formula & symmetry & system & method & remark & result & measured \\
\hline
ZrNb$_2$Mn & P4/mmm, #123 & ε_[110] = +4.5%, uniaxial & vdW-DF2 & - & volume 18.6 Å³ per atom & - \\
Sr$_2$CuPBi & P2$_1$/m, #11 & - & r²SCAN & - & mean distance from the Cu site to its first shell of neighbours 2.170 Å & - \\
Sn2VS3Te3 & P3m1 & - & rev-vdW-DF2 & - & density of states within about 0.2 eV of the Fermi level 0.637 states/eV per atom; spin polarisation near the Fermi level 39.94 %; largest spin moment on one atom 1.399 μB & - \\
TaTi$_2$Si$_2$C$_5$ & P3m1, #156 & - & MACE-MPA-0 (machine-learned potential) & - & volume 12.3 Å³ per atom & - \\
ZrPtSi3 & P2/m & - & vdW-DF-cx & - & density of states within about 0.2 eV of the Fermi level 0.259 states/eV per atom & - \\
Ag$_2$ZnSiSe$_2$Te$_2$ & C2, #5 & - & PBEsol+U & - & hole mass (harmonic mean over directions) 0.154 m_e & - \\
MgIn$_2$SiN$_4$ & I$\bar{4}$2m, #121 & - & r²SCAN & - & elastic constant C13 135.4 GPa; elastic constant C33 200.4 GPa; elastic constant C44 116.9 GPa; Poisson's ratio (Hill average) 0.291; longitudinal speed of sound in a polycrystal 6.989 km/s; transverse speed of sound in a polycrystal 3.797 km/s & - \\
Sr$_2$Al$_2$Te$_5$ & P$\bar{3}$m1, #164 & - & rev-vdW-DF2 & doubtful: the gap is so narrow that the bands may be crossed or inverted & calculated band gap 0.11 eV & - \\
SrMnPb & P4/nmm, #129 & - & LDA & not the ground state & magnetic moment 1.24 μB per atom & - \\
Zn$_2$InSb$_2$ & Fmm2, #42 & - & HSE & doubtful: it includes the strain energy of another functional's geometry & formation energy 0.00 eV per atom & - \\
CsCdZn$_3$As$_3$ & Pmm2, #25 & - & PBEsol+D3 & - & volume 23.0 Å³ per atom & - \\
CdHgTe$_2$ & P4/mmm, #123 & - & GGA-PBEsol & - & volume 27.1 Å³ per atom & - \\
Cs2Te3 & Cmc21 & +2% uniaxial strain along [100] & GGA-PBEsol & - & hole mass (harmonic mean over directions) 0.723 m_e; energy relative to the unstrained cell 1.215 meV/atom; uniaxial stress, positive in tension 0.453 GPa & - \\
BaPbF$_6$ & R$\bar{3}$, #148 & - & HSE06+BSE & - & binding energy of the lowest direct exciton 2.329 eV; energy of the lowest bright exciton 3.337 eV; refractive index at 589 nm with excitons 1.724 & - \\
Na$_2$Ba$_2$UO$_2$S$_4$ & P$\bar{1}$, #2 & - & GGA-PBEsol & - & volume 22.7 Å³ per atom & volume = 22.92 Å³/atom (100 K, diffraction) \\
SnBi$_4$S$_7$ & Cm, #8 & - & rev-vdW-DF2 & - & hole mass (harmonic mean over directions) 0.380 m_e & - \\
C$_5$FeO$_5$ & C2/c, #15 & - & MGGAC & - & calculated band gap 3.82 eV & - \\
Cd$_5$BeSSe$_5$ & P3m1, #156 & - & r²SCAN & - & median energy of the optical transitions 5.602 eV & - \\
Pt2Zr2O & P4/mmm & - & r²SCAN & - & density 12.26 g/cm³; mean distance to the nearest neighbour 2.330 Å; lattice constant a 4.301 Å; lattice constant c 4.311 Å; mean distance from the Pt site to its first shell of neighbours 2.917 Å & - \\
ZrTa3Pt2Ge4 & P-1 & - & r²SCAN & - & volume 16.8 Å³ per atom & - \\
TiO$_2$ & P3$_1$21, #152 & - & GLLB-SC & - & electron effective mass 1.40 electron masses & TiO2 (anatase, I41/amd): electron mass = 1 m_e (smallest effective mass, slightly oxygen-deficient) \\
Ga$_2$Al$_4$N$_3$As$_3$ & P3m1, #156 & - & MACE-MPA-0 (machine-learned potential) & - & volume 16.5 Å³ per atom & - \\
C$_4$H$_4$Br$_2$HgN$_2$ & C2/c, #15 & - & rVV10 & - & bulk modulus 17 GPa & - \\
NaAg$_3$HfTe$_4$ & P$\bar{4}$3m, #215 & uniaxially strained by +2.4% along [001], zero transverse strain & HSE & - & electron effective mass 0.65 electron masses & - \\